Computed values

Crystal & Symmetry & System & Functional & Remark & Result & experiment \\
\hline
NbZr2N3 & P-3m1 & - & PBEsol & - & V/N 11.3 Å3/atom & - \\
ordered Ga0.6Al0.4P0.4As0.6 & No. 44 & - & mBJ & - & mh* (harmonic average over directions) 0.271 m₀ & - \\
ordered Sn0.5Ge0.5Te & No. 129 & - & r2SCAN & doubtful & density of states N(E) averaged over approximately EF ± 0.2 eV 0.395 states/eV per atom & - \\
BPO4 (boron phosphate) & No. 23 & +3% [100] uniaxial strain & LDA & - & mh* (harmonic average over directions) 3.175 m₀ & - \\
TaMo2CrN4 & No. 156 & at a pressure of 9 GPa & r2SCAN & doubtful & density of states N(E) averaged over approximately EF ± 0.2 eV 0.382 states/eV per atom & - \\
rhombohedral bismuth triiodide & - & - & PBE+D3(BJ) & - & static relative permittivity 13.3 & static permittivity = 54 (rhombohedral, in the basal plane) \\
zinc-blende aluminum phosphide & - & - & WC & - & computed energy gap 1.46 eV & band gap = 2.45 eV (300 K, indirect) \\
MgZnO2 & R-3m & +1% uniaxial strain along [11-20] & HSE06+D3(BJ) & - & computed energy gap 4.00 eV & Mg0.5Zn0.5O (alloy): band gap = 4.5 eV (film) \\
CoCu4Si3 & No. 162 & - & PBE & - & V/N 12.5 Å3/atom & - \\
ZnSiO3 (zinc metasilicate) & No. 155 & - & PBE & - & bulk modulus 210 GPa & ZnSiO3 (high-pressure P21/c clinopyroxene): bulk modulus = 68 GPa (high-pressure phase, K0 referred to zero pressure) \\
Sr2GaTaO6 (strontium gallium tantalate) & No. 87 & - & PBE & - & unit-cell parameter a 5.619 Å; c lattice constant 8.025 Å; density 6.840 g/cc; average nearest-neighbor distance 2.129 Å; minimum distance from O to its nearest neighbors 1.997 Å; maximum distance from O to its first-shell neighbors 2.015 Å & a = 5.577 Å (X-ray powder diffraction) \\
La3Y3TaNbO14 & P1 & +1.6% biaxial strain in the (001) plane & PBEsol & doubtful & electron effective mass 1.67 m₀ & - \\
HfTi2W3N6 & P3m1 & - & LAK & - & density of states N(E) averaged over approximately EF ± 0.4 eV 0.353 states/eV per atom & - \\
TaNbO5 & No. 12 & at a pressure of 1.5 GPa & PBEsol & - & computed min. direct gap 1.869 eV & - \\
α-Al2O3 & R-3c & at 5 GPa & rigid-ion Morse (force field) & - & lowest ω_opt(Γ) (< 0 if imaginary) 268.9 cm-1 & - \\
InGa2PSb2 & No. 44 & +1.6% [100] uniaxial strain & PBE & - & E(ε) − E(0) 1.653 meV/atom; uniaxial stress σ (positive in tension) 1.138 GPa & - \\
CoCu3Al3 & No. 160 & (0001) plane strained biaxially by +2.4% & PBEsol & - & V/N 13.1 Å3/atom & - \\
ZnNiO2 & C2/m & - & PBEsol & not the ground state & V/N 9.3 Å3/atom & - \\
CsAuAgCl3 & No. 40 & (001) plane strained biaxially by +2.4% & PBE & - & maximum distance from Au to its first-shell neighbors 2.329 Å; out-of-plane strain normal to (001) -0.462 % & - \\
Sr2NbTiO6 & No. 87 & - & PBEsol & - & bulk modulus 179 GPa & - \\
HfSi2O6 & No. 15 & - & HSE06 & - & computed energy gap 7.32 eV & - \\
ZnGeN2 (zinc germanium nitride) & No. 14 & -1% [100] uniaxial strain & LDA & - & V/N 11.5 Å3/atom & unstrained ZnGeN2 (Pna21): volume = 11.40 Å³/atom (diffraction) \\
Al4PSbAs2 & I-4 & +0.8% biaxial strain in the (110) plane & r2SCAN & - & mh* (harmonic average over directions) 0.274 m₀; E(ε) − E(0) 1.467 meV/atom; half-trace of the in-plane stress tensor (compression negative) 1.228 GPa & - \\
Pt3NiSi4 & No. 6 & - & PBE & doubtful: it includes the strain energy of another functional's geometry & formation energy -0.59 eV atom⁻¹ & - \\